Formula & Symmetry & Case & Method & Remark & Mean atomic volume [A^3/atom] & observed \\
\hline
Nb$_2$MoAu & Fm$\bar{3}$m & - & HSE06 & - & 17 & - \\
BaO$_2$ & Cmcm & - & PET-OMat-S (machine-learned potential) & doubtful: it relaxed to a cell whose proportions differ from the given one's by over 8% & 22 & BaO2 (I4/mmm): volume 16.33 Å³/atom (diffraction) \\
InGa$_2$S$_2$Se & Cm & - & rVV10 & - & 26 & - \\
CaMg3 & P63/mmc & - & PBEsol & - & 26 & - \\
MgGaAlSeS$_2$Te & P1 & - & LAK & - & 26 & - \\
IrNiCu & I4mm & pressurized to 7.5 GPa & r²SCAN & - & 12 & - \\
TaTi$_2$C$_2$N & P3m1 & - & PBEsol & - & 10 & - \\
Mn2CrSn & F-43m & - & optB88-vdW & doubtful & 14 & - \\
β-CuI & P$\bar{3}$m1 & - & r2SCAN+D3(BJ) & - & 26 & CuI (F-43m): volume 29.08 Å³/atom (diffraction) \\
Y$_2$Ag$_2$SeS$_3$ & Cm & - & HSE06 & - & 24 & - \\
CdI2-type SiS$_2$ & P$\bar{3}$m1 & biaxially strained by +1.5% in the (0001) plane & LDA & - & 18 & unstrained SiS2 (I-42d): volume 21.34 Å³/atom (diffraction) \\
Be$_3$Hg$_2$ZnS$_6$ & P3m1 & - & HSE06 & - & 19 & - \\